Computed values

We ran GGA-PBEsol on K2PtCl6-type Rb₂HfCl₆ (on the lattice of Rb2TiCl6) and found that its mean distance to the nearest neighbour is 2.670 Å and its mean distance from the Hf site to its 6 nearest neighbours is 2.435 Å.

When LuScO₂Br₂ (P4mm, tetragonal) is calculated with PBE+D3(BJ), the volume is 19 Å³/atom.

We ran GGA-PBEsol on AuZn₂ (I4/mmm, tetragonal) (remark: without LO-TO splitting) and found that its top optical phonon is 177 cm-1.

We ran GGA-PBE on Hf2Zr2Si3Ge (Pm) (-1.2% biaxial strain in the (001) plane) and found that its density of states within about 0.2 eV of the Fermi level is 0.266 states/eV per atom.

We ran GGA-PBE on Mg₅ZnO₆ (C2/m, monoclinic) (+0.75% biaxial strain in the (010) plane) (remark: doubtful) and found that its hole mass (harmonic mean over directions) is 1.579 m_e.

We ran PET-OMat-S (machine-learned potential) on CoFe (C2/m, monoclinic) and found that its volume is 11 Å³/atom. In the lab, CoFe (Pm-3m) shows a volume of 11.66 Å³/atom (diffraction).

We ran GGA-PBE on LaLuSc2O6 (P4/mmm) and found that its volume is 13 Å³/atom.

We ran PBE+D3 on PbSnBr₆ (R3, rhombohedral) and found that its hole mass (harmonic mean over directions) is 1.560 m_e, its shear modulus (Hill average) is 5.75 GPa, its Young's modulus (Hill average) is 15.11 GPa, its elastic constant C11 is 22.24 GPa and its elastic constant C12 is 12.32 GPa.

We ran vdW-DF-cx on Cs₃Cl₂Br (Immm, orthorhombic) and found that its energy of formation is -2.3 eV/atom.

We ran GFN1-xTB (tight binding) on SnSi5C6 (P3m1) (+1.6% uniaxial strain along [0001]) and found that its volume is 12 Å³/atom.

When a 2D slab of CoNiBr₄ is calculated with WC, the largest spin moment on one atom is 2.469 μB.

We ran r²SCAN on hexagonal diamond Si (P63/mmc) (+0.8% uniaxial strain along [0001]) and found that its lattice constant a is 3.825 Å, its lattice constant c is 6.387 Å, its density is 2.305 g/cm³, its mean distance to the nearest neighbour is 2.353 Å, its shortest distance from Si to its first shell of neighbours is 2.353 Å and its longest distance from Si to its first shell of neighbours is 2.381 Å. In the lab, unstrained Si (diamond cubic, Fd-3m) shows a density of 2.34 g/cm³ (293 K). In the lab, unstrained Si (δ-Si, α-La type, P63/mmc) shows a = 3.8, c = 6.28 Å (decompressed from β-Si).

When KBiTi₂O₆ (Fm3̄m, cubic) (at 6 GPa) is calculated with GGA-PBE, the volume is 12 Å³/atom.

When NaTl-type LiCd (Fd-3m) is calculated with GGA-PBEsol, the lowest optical phonon at the zone centre (negative if imaginary) is 123.1 cm⁻¹.

We ran SevenNet-l3i5 (machine-learned potential) on Cs2AuF4 (I4/mmm) and found that its volume is 22 Å³/atom.

When Si₂GeO₆ (C222, orthorhombic) (at 5 GPa) is calculated with r²SCAN, the volume is 14 Å³/atom.

When Mo₄Te₃ (R3̄m, rhombohedral) is calculated with GGA-PBE, the volume is 20 Å³/atom.

When ordered SrHf₀.₅Ti₀.₅O₃ (P4/mmm, tetragonal) (+0.5% uniaxial strain along [100]) is calculated with PBE+U (remark: doubtful), the hole mass (harmonic mean over directions) is 1.237 m_e.

We ran MEAM (force field) on Si₂C₃ (I4̄m2, tetragonal) and found that its volume is 9 Å³/atom.

We ran PBE+D3(BJ) on HfZrBr3Cl3 (P31m) (at 1 GPa) (remark: doubtful: the average over energy may be far from the value at the Fermi level itself, and can even change the other way) and found that its density of states within about 0.2 eV of the Fermi level is 0.304 states/eV per atom.

When a 2D slab of ZrSeTe is calculated with r²SCAN, the calculated smallest direct gap is 0.706 eV.

We ran HSE on ordered AlP₀.₅As₀.₅ (P4̄m2, tetragonal) and found that its calculated band gap is 2.1 eV.

We ran optB88-vdW on C15 ZrZn₂ (-3% uniaxial strain along [001], other dimensions held) and found that its density of states within about 0.2 eV of the Fermi level is 1.203 states/eV per atom, its energy relative to the unstrained cell is 10.08 meV/atom and its uniaxial stress, positive in tension is -7.114 GPa.

We ran GGA-PBEsol on Ga2AuBi3 (P6/mmm) and found that its volume is 25 Å³/atom.